Simulation summary

Task: estimate the DFT (r2SCAN) result for the Hf-Zr-V compound Hf3ZrV8 [P3m1].
Answer: mean Hf Bader volume 16.9 Å3, mean Zr Bader volume 16.3 Å3 and mean V Bader volume 16.7 Å3

Q: What does DFT (r2SCAN) give for yttrium magnesium zirconium oxide (Y2MgZrO) [P4/mmm]?
A: The unscreened Drude plasma energy is 3.85 eV, the energy of the lowest-lying plasmon is 8.14 eV, the solar-weighted absorptance of an optically thick sample is 47 %, the luminous transmittance T_lum for a 10 nm thin film is 25 %, the bandwidth of hyperbolic dispersion is 0.00 eV and the mean interband ε″ (800–2500 nm) is 22.

Task: estimate the DFT (r2SCAN) result for bismuth aluminum ruthenium oxide (BiAlRuO6) [P4_2nm].
Answer: mean Bader effective charge QB of Bi 2.52 e, mean Bader effective charge QB of Al 2.59 e, mean Bader effective charge QB of Ru 2.01 e and mean Bader effective charge QB of O -1.19 e

Task: estimate the r2SCAN+rVV10 result for praseodymium palladium antimonide (PrPdSb2) [P4/nmm].
Answer: volume 24.9 Å³ per atom
Measurements on it find a volume of 24.59 Å³/atom (diffraction).